DFT results

formula  space group  theory  remark  calculated bandgap energy [eV]  lab value
NaLuS2  R-3m, no. 166  DFT-r2SCAN  -  2.68  -
CeBiOS2  P4/nmm, no. 129  r2SCAN+rVV10  -  0.00  -
Ca3AgO4  Pm-3m, no. 221  DFT-r2SCAN  -  0.00  -
Bi2Te2S  R3m  r2SCAN+rVV10  -  1.03  Bi2Te2S (R-3m): band gap 0.22 eV (polycrystal, from the Seebeck coefficient against temperature)
Ba4NdMn3O12  R-3m  r2SCAN+U  4f levels left out  0.00  -
In2S  P31m  r2SCAN+rVV10  -  0.00  -
Ca6Co3ScO12  C2, no. 5  r2SCAN+U  -  1.62  -
La4NiO8  Cmmm, no. 65  r2SCAN+U  -  1.11  -
ZnMoN2  P63/mmc, no. 194  DFT-r2SCAN  -  0.48  -
Li2RhF6  P42/mnm, no. 136  DFT-r2SCAN  -  0.29  -
PdSe  P42/m, no. 84  DFT-r2SCAN  -  0.00  band gap 0.2 eV (B34, polycrystal, thermal gap, n-type)
Sc3MoO7  C2221, no. 20  r2SCAN+U  -  1.07  -